First-principles data

| Crystal | Space group | Case | Theory | Remark | Result | measured |
|---|---|---|---|---|---|---|
| In2NAs | Pmc2_1 | - | PBEsol | - | volume 21 Å³/atom | - |
| Sb2STe2(010) surface | C2/m | film thickness 8.3 Å | PBE | - | ionization energy 5.0 eV | - |
| Be | P6_3/mmc | - | PBEsol | - | volume 8 Å³/atom | volume = 8.11 Å³/atom (diffraction) |
| Ag2In | R-3m | (11-20) surface, 4.7 Å film | r²SCAN | doubtful: it includes the strain energy of another functional's geometry | surface energy 0.7 J/m2 | - |
| Ag5PS4Cl2 | Amm2 | Ge substituting for P, 1 in 4 | r²SCAN | - | substitution energy 0.5 eV | - |
| zinc blende CdSe(110) surface | F-43m | film thickness 8.7 Å | HSE06@PBE | - | theoretical smallest direct gap 2.099 eV | bulk CdSe (sphalerite, F-43m): band gap = 1.7 eV (300 K, direct) |
| Mn-Fe-Ni compound MnFeNi | P3m1 | (11-20)-oriented surface, film thickness 3.6 Å | PBEsol | doubtful | work function 4.3 eV | - |
| Na3SbO4 | P2/c | - | LAK | doubtful: it includes the strain energy of another functional's geometry | formation energy -1.9 eV/atom | Na3SbO4 (phase not stated): formation enthalpy = -352 kcal/mol (298 K) |
| Pt-Cu compound PtCu4 | - | thin film exposing the (001) face, ≈13-Å-thick layer, film plane {110} in the underlying cubic frame | WC | - | work function 4.2 eV | - |
| Pb6S5Se(100) surface | C2/m | film thickness 6.4 Å | r²SCAN | doubtful: it includes the strain energy of another functional's geometry | surface energy 0.7 J/m2 | - |
| Te-I(0001) surface | - | film thickness 9.9 Å | PBE | - | surface energy 0.3 J/m2 | - |
| Sn2S3Se | Pm | two-dimensional (2D) nanosheet, 1L nanosheet | PBE+D3(BJ) | - | formation energy -0.4 eV/atom | - |
| calcium palladium arsenide CaPd2As2 | - | thin film exposing the (100) face, thickness t ≈ 9 Å (ordered-cell indices), Si substitution at the outermost As sites | WC | doubtful | density of states within about 0.2 eV of the Fermi level 0.588 states/eV per atom | - |
| La-Ag-Al compound LaAgAl3 | I4mm | tin dopant on an aluminum site (5-fold site), 1/27 substitution | r²SCAN | doubtful | substitution energy 0.1 eV | - |
| SiGe | P3m1 | - | PBEsol | - | theoretical widest gap near the Fermi level 0.343 eV; theoretical gap between filled and empty levels 0.343 eV | Si0.5Ge0.5 (alloy, amorphous): optical gap = 1.45 eV (film, hydrogenated a-Si,Ge:H, about 50 at.% Ge, glow discharge, Tauc plot) |
| FeMo2 | P-3m1 | - | PBEsol | - | volume 14 Å³/atom | - |
| Y3SeS2 | Immm | - | PET-MAD-S 1.6 (machine-learned potential) | - | bulk modulus 86 GPa | - |
| titanium cobalt silicide TiCoSi | P-62m | - | PBE | - | density 5.757 g/cm³; mean distance to the nearest neighbour 2.415 Å; lattice constant a 6.024 Å; lattice constant c 3.714 Å; mean distance from Si to its 9 nearest neighbours 2.478 Å | - |
| wurtzite ZnS | P6_3mc | - | r²SCAN | - | volume 20 Å³/atom | volume = 19.81 Å³/atom (diffraction) |
| InAlPSb | R3m | - | PBE | - | volume 28 Å³/atom | - |
| Si3Ge5 | P-43m | - | Tersoff (force field) | - | transverse speed of sound in a polycrystal 3.647 km/s; elastic Debye temperature 431.5 K | - |
| Fe-Co-Pd compound FeCo2Pd2 | C2/m | (001)-oriented surface, film thickness 10.4 Å | EAM (force field) | - | surface energy 1.9 J/m2 | - |
| HfSnO4 | I41md | N substituting for O (next to 2 Hf and 1 Sn), 12.5% N | HSE06@PBE | - | theoretical gap between filled and empty levels 2.258 eV; net spin moment of the cell 1 μB; largest spin moment on one atom 0.283 μB | - |
| La2Si3N4O3 | P-421m | (100) surface, 7.8 Å film | r²SCAN | doubtful: it includes the strain energy of another functional's geometry | surface energy 2.3 J/m2 | - |